First-principles data

(001)-oriented α-PbCl2-type manganese difluoride surface, 10.3 Å film
functional: HSE06
remark: not the ground state
highest spin magnetic moment among all atomic sites: 4.424 Bohr magnetons

L21 VNi2Al
functional: r²SCAN
unit-cell parameter a: 5.748 Å
experimental value: a = 5.803 Å (experimental value quoted from da Rocha et al.)

In2BiSe3S (space group C2/m)
functional: r²SCAN
mean nearest-neighbour (NN) distance of sulfur for a coordination number of 4: 2.732 Å
mean nearest-neighbour (NN) distance of selenium for a coordination number of 4: 2.839 Å

ZrSn4S4Se6 (space group P3m1), neutral vacancy on the S sublattice (VS) (site 3 of 4), 45-atom cell
functional: LDA
computed largest spacing between adjacent energy levels near the Fermi level: 0.387 eV
computed energy gap between occupied and unoccupied states: 0.387 eV

CaPd4Sn2 (space group I4/mcm), Li substituting for Pd, 1 in 16
functional: HSE06
DOS near EF (about ±0.4 eV): 0.317 states/eV per atom

zinc-blende BeSe (space group F-43m), Bi substituting for Se, 1 in 27
functional: BEEF-vdW
ΔE_sub: 4.18 eV

(010)-oriented Ga2Al2PSb3 surface (space group Cm), 4.2 Å film
functional: r²SCAN
electron affinity: 3.63 eV

(001)-oriented Ti5C4O surface (space group Immm), 15.2 Å film
functional: PBEsol+DMFT
computed bandgap energy: 0.00 eV

Ni18Al4GaSi (space group I4/mmm)
functional: PET-OMat-S (machine-learned potential)
aggregate shear-wave velocity VS: 3.282 km s⁻¹
elastic Debye temperature θD: 488.7 K

KAuSe (space group Cmcm), (010) surface, 4.1 Å film
functional: r²SCAN
VBM depth below vacuum: 3.99 eV

Mg5BeNiO8 (space group Immm)
functional: MACE-MPA-0+D3(BJ) (machine-learned potential)
K0: 143 GPa

(11-20)-oriented Mg3Y4Bi surface (space group R-3m), 10.6 Å film
functional: PBEsol
surface energy per unit area: 0.94 J m⁻²

(11-20)-oriented MgZn2O3 surface (space group P-3m1), 9.0 Å film
functional: PBEsol
surface energy per unit area: 1.79 J m⁻²

Mg3La, (0001) thin film, about 8 Å thick, with Sc for the outermost La
functional: r²SCAN
vacuum work function: 3.67 eV

HfAuIn (space group P-6m2), Ni at the Au position (NiAu), 1 in 12
functional: r²SCAN+rVV10
remark: doubtful: the cells may differ in a second way, such as a distortion that only some of them made, so their differences needn't come from the stated change
DOS near EF (about ±0.4 eV): 0.467 states/eV per atom

(001)-oriented Tl3ClBr2 surface (space group Immm), 13.7 Å film
functional: PBEsol
computed bandgap energy: 2.43 eV